Task: estimate the PBE+D3(BJ) result for wurtzite cadmium(II) selenide [P6₃mc, #186] ((112̄0)-plane biaxial strain: -0.8%).
Answer: cell volume per atom 29 Å³/atom
In experiments on unstrained CdSe (P63mc), the volume is 28.05 Å³/atom (diffraction).

Task: estimate the SevenNet-0 (machine-learned potential) result for W₃TaFe₈ [P3m1, #156].
Answer: cell volume per atom 12 Å³/atom

Q: What does DFT (LDA) give for Cs₂LiIrC₆N₆ [Fm3̄m, #225] ((001)-plane biaxial strain: +2.4%)?
A: The cell volume per atom is 19 Å³/atom.
In experiments on unstrained Cs2LiIrC6N6 (Fm-3m), the volume is 19.25 Å³/atom (diffraction).

Task: estimate the DFT-PBEsol result for Si₃Sb₄ [P6₃/m, #176] (uniaxial [11̄00] strain of -3%).
Answer: cell volume per atom 31 Å³/atom

Task: estimate the PBEsol+D3 result for ordered Sb₂Se₀.₅Te₂.₅ [Cm, #8] (2 GPa).
Answer: cell volume per atom 29 Å³/atom

Task: estimate the DFT-PBE result for O3-type NaRuO₂ (uniaxial [0001] strain of -4.5%).
Answer: cell volume per atom 11 Å³/atom
In the lab, unstrained NaRuO2 (R-3m) shows a volume of 10.84 Å³/atom (diffraction).

Task: estimate the SevenNet-l3i5 (machine-learned potential) result for MnFe₂Ni₉ [P4/mmm, #123] ((110)-plane biaxial strain: +3%).
Answer: cell volume per atom 12 Å³/atom

Q: What does AM05 give for elemental silicon?
A: The cell volume per atom is 20 Å³/atom.
Measurements on it find a volume of 20.02 Å³/atom (298 K, diffraction).

Task: estimate the DFT-PBEsol result for VRu₂IrO₈ [Imm2, #44] (10 GPa).
Answer: cell volume per atom 10 Å³/atom

Q: What does PET-OMAD-S (machine-learned potential) give for ordered Ga₀.₇₅Al₀.₂₅N [P4̄3m, #215] (uniaxial [111] strain of -0.5%)?
A: The cell volume per atom is 11 Å³/atom.

Task: estimate the DFT-r2SCAN result for HfTa2Nb4N7 [Cm].
Answer: cell volume per atom 11 Å³/atom

Q: What does PET-OMAD-S (machine-learned potential) give for ordered Mg₀.₅Zn₀.₅O [R3m, #160] ((101̄0)-plane biaxial strain: -1.5%)?
A: The cell volume per atom is 12 Å³/atom.